Simulation summary

Measurements on LuMn6Ge6 (P6/mmm) find an ordered moment of 2.12 μB (for Mn, 2 K, neutron powder diffraction).
Q: What does PBE give for hexagonal LuMn₆Ge₆ (#191)?
A: The largest on-site spin moment is 2.090 μ_B.

Experiment gives LiCrS2 (phase not stated) an ordered moment of 2.26 μB (for Cr, 4.2 K).
Task: estimate the PBEsol result for monoclinic LiCrS₂ (#12).
Answer: largest on-site spin moment 2.656 μ_B

Q: What does r2SCAN give for cubic LaRh₄Co₃O₁₂ (#204)?
A: The largest on-site spin moment is 1.870 μ_B.

Q: What does PBE+U give for orthorhombic GdPdCd₄ (#63)?
A: The largest on-site spin moment is 6.960 μ_B.

In the lab, unstrained NiF2 (tetragonal, P42/mnm) shows an ordered moment of 2 μB (for Ni, 23 K).
Q: What does PBEsol give for rutile-type nickelous fluoride (+1.6% biaxial strain parallel to (001), zero out-of-plane strain)?
A: The largest on-site spin moment is 1.622 μ_B, the total energy per atom referenced to zero strain is 3.369 meV per atom and the mean in-plane stress (negative in compression) is 3.879 GPa.

Task: estimate the r2SCAN result for rhombohedral NaV₇O₁₂ (#148).
Answer: largest on-site spin moment 2.350 μ_B

Q: What does PBE give for hexagonal Ta₃Cr₃Ga₅ (#194)?
A: The largest on-site spin moment is 2.020 μ_B.

Q: What does PBE give for CaMn2As2 (P-3m1) (+2% biaxial strain in the (0001) plane, other dimensions held)?
A: The largest on-site spin moment is 3.734 μ_B, the total energy per atom referenced to zero strain is 5.897 meV per atom and the mean in-plane stress (negative in compression) is 2.394 GPa.

As measured, MnS (α, Fm-3m) has an ordered moment of 5 μB (for Mn, low temperature, neutron diffraction).
Task: estimate the PBEsol result for rhombohedral manganous sulfide (#166).
Answer: largest on-site spin moment 4.040 μ_B

Task: estimate the revPBE result for a two-dimensional crystal of chromium(III) oxide chloride (isotropic in-plane strain of +1.6%).
Answer: largest on-site spin moment 3.079 μ_B

Q: What does PBE+U give for hexagonal CsRb₂Mn₃F₉ (#194)?
A: The largest on-site spin moment is 4.660 μ_B.

Experimentally, Ba2LaRuO6 (C2/m) has an ordered moment of 1.96 μB (for Ru, give or take 0.1, by neutron diffraction).
Task: estimate the LDA result for monoclinic Ba₂LaRuO₆ (#12).
Answer: largest on-site spin moment 1.867 μ_B

Task: estimate the PBEsol+U result for Hf2ZrVO8 (Cmmm).
Answer: largest on-site spin moment 0.981 μ_B

Q: What does optB86b-vdW give for ReNi2Si (Fm-3m) (remark: doubtful)?
A: The largest on-site spin moment is 0.304 μ_B.

Task: estimate the r2SCAN result for monoclinic CoNbO₄ (#12).
Answer: largest on-site spin moment 0.000 μ_B

Task: estimate the r2SCAN result for rhombohedral MgCoO₂ (#166) (at 2 GPa).
Answer: largest on-site spin moment 2.567 μ_B

Q: What does r2SCAN give for monoclinic K₄NiFe₂O₆ (#12)?
A: The largest on-site spin moment is 2.720 μ_B.

Task: estimate the r2SCAN result for orthorhombic SrMn₃Fe₄O₁₂ (#71).
Answer: largest on-site spin moment 3.960 μ_B

Task: estimate the PBE+U result for Sr4VCr6O16 (Imm2).
Answer: largest on-site spin moment 2.880 μ_B

Task: estimate the r2SCAN result for Na2LiCr4O8 (Pmmn).
Answer: largest on-site spin moment 2.750 μ_B

Q: What does PBE+U give for monoclinic Fe₆GeO₈ (#9)?
A: The largest on-site spin moment is 3.710 μ_B.

Q: What does LDA give for a two-dimensional crystal of H₂FeO₂ (isotropic in-plane strain of +0.5%)?
A: The largest on-site spin moment is 3.586 μ_B.

As measured, BaMnO3 (hexagonal, P63/mmc) has an ordered moment of 3 μB (for Mn, 1.8 K).
Q: What does PBEsol give for hexagonal barium manganese trioxide (#186) (ferromagnetic)?
A: The largest on-site spin moment is 2.687 μ_B.

Task: estimate the r2SCAN result for LaTiAl2O6 (I-42m) (at 1.5 GPa).
Answer: largest on-site spin moment 0.744 μ_B